compound & space group & case & functional & remark & result & lab value \\
\hline
hexagonal WO$_{2}$ & P6$_{3}$/mmc, hexagonal & - & r2SCAN+rVV10 & - & theoretical density 10.54 g/cc; average distance from each atom to its closest neighbor 2.033 angstrom; unit cell dimension a 2.810 angstrom; cell parameter along the c axis 9.938 angstrom; mean distance d$_{avg}$ of the 3 nearest atoms from the O site 2.033 angstrom & WO2 (P21/c): density 10.8 g/cm³ \\
trigonal K$_{3}$Sb$_{2}$Cl$_{9}$ & P321, trigonal & +3% biaxial (0001) strain at constant perpendicular cell length & r2SCAN & - & theoretical band gap E$_{g}$ 2.82 eV & - \\
Ga5PAs2Sb2 & Imm2 & - & PBE & - & ΔE$_{f}$ -0.26 eV/atom & - \\
tetragonal Ba$_{3}$Sn$_{2}$ & P4$_{3}$2$_{1}$2, tetragonal & -1% strain applied along the [001] axis & PBEsol & - & E$_{strain}$ 0.636 meV per atom; uniaxial normal stress (compression negative) -0.506 GPa & - \\
monoclinic ordered Ge$_{0.25}$Si$_{0.75}$O$_{2}$ & P2/m, monoclinic & -3.6% [100] uniaxial strain, lateral dimensions fixed & PET-OMat-S (machine-learned potential) & - & E$_{strain}$ 13.14 meV per atom; uniaxial normal stress (compression negative) -14.37 GPa & - \\
MnCo2Pt & Pmm2 & - & PET-OMat-S (machine-learned potential) & - & bulk modulus 138 GPa & - \\
rhombohedral Co$_{3}$Nb$_{4}$O$_{12}$F$_{2}$ & R$\bar{3}$m, rhombohedral & - & PBE+U & - & ΔE$_{f}$ -2.42 eV/atom & - \\
NaO & P-62m & - & MACE-MPA-0+D3(BJ) (machine-learned potential) & - & volume per atom 12.7 Å3/atom & volume 12.48 Å³/atom (diffraction) \\
orthorhombic W$_{2}$MoO$_{9}$ & Cmmm, orthorhombic & +2% biaxial (010) strain at constant perpendicular cell length & PBE & - & E$_{strain}$ 16.97 meV per atom; average in-plane normal stress (+ tensile, − compressive) 8.722 GPa & - \\
cubic perovskite SrCoO3 & Pm-3m & -3% biaxial strain in the (001) plane & rSCAN & - & theoretical band gap E$_{g}$ 0.00 eV & - \\
PbSi5N8 & R-3m & - & HSE06@PBE & - & theoretical band gap E$_{g}$ 2.22 eV & - \\
orthorhombic Mn$_{2}$PtGa & Pmmm, orthorhombic & - & r2SCAN & doubtful: it includes the strain energy of another functional's geometry & ΔE$_{f}$ -0.44 eV/atom & - \\
tetragonal CuBiTe$_{2}$ & P$\bar{4}$m2, tetragonal & - & PBE+D3(BJ) & - & volume per atom 29.2 Å3/atom & - \\
monoclinic YSc$_{2}$N$_{3}$ & C2/m, monoclinic & - & SevenNet-l3i5 (machine-learned potential) & - & E − E(P2/m ordering) -15.69 meV per atom & - \\
orthorhombic ordered W$_{1.5}$Mo$_{1.5}$BP & Amm2, orthorhombic & biaxially strained by -1% in the (001) plane & PET-MAD-S 1.6 (machine-learned potential) & - & E$_{strain}$ 3.109 meV per atom; average in-plane normal stress (+ tensile, − compressive) -3.835 GPa & - \\
rhombohedral Zr$_{2}$W$_{2}$C$_{3}$ & R3m, rhombohedral & - & PET-OMat-S (machine-learned potential) & - & second-order elastic constant C$_{44}$ 68.36 GPa; ν (Hill average) 0.315; longitudinal sound speed in the polycrystalline material 5.909 km s⁻¹; v$_{t}$ (polycrystal) 3.073 km s⁻¹; Debye temperature derived from elastic moduli 437.3 K & - \\
monoclinic ordered Hf$_{0.5}$Ti$_{0.5}$O$_{2}$ & Cm, monoclinic & biaxially strained by +3% in the (010) plane & MACE-MPA-0 (machine-learned potential) & - & volume per atom 14.1 Å3/atom & - \\
tetragonal CsAuI$_{3}$ & I4/mmm, tetragonal & - & PET-OMat-S (machine-learned potential) & - & volume per atom 45.2 Å3/atom & volume 41.49 Å³/atom (297 K, diffraction) \\
tetragonal V$_{5}$B$_{2}$Si & I4/mcm, tetragonal & +1.2% strain applied along the [100] axis & PBEsol & - & D(E) averaged from about 0.4 eV below to about 0.4 eV above E$_{F}$ 0.486 states/eV per atom; E$_{strain}$ 2.153 meV per atom; uniaxial normal stress (compression negative) 5.280 GPa & - \\
hexagonal LiCl & P6$_{3}$mc, hexagonal & -0.8% strain applied along the [0001] axis & PBE & without LO-TO splitting & highest phonon wavenumber at q = 0 (without LO–TO splitting) 360 cm⁻¹ & LiCl (Fm-3m): highest zone-centre phonon 201 cm⁻¹ (film, far-infrared transmission) \\
PtTe$_{2}$ & - & 2D form & r2SCAN & - & EA 4.09 eV & - \\
hexagonal NiMoP$_{2}$ & P6$_{3}$/mmc, hexagonal & +1.2% strain applied along the [0001] axis & PBE & - & D(E) averaged from about 0.2 eV below to about 0.2 eV above E$_{F}$ 0.312 states/eV per atom; E$_{strain}$ 1.601 meV per atom; uniaxial normal stress (compression negative) 2.900 GPa & - \\
trigonal BaSr$_{2}$Ti$_{2}$SnO$_{9}$ & P3m1, trigonal & +3% biaxial (11$\bar{2}$0) strain at constant perpendicular cell length & rSCAN & - & conduction-band effective mass 1.64 m_e & - \\
Zn5Sn & R32 & - & LDA & - & volume per atom 16.2 Å3/atom & - \\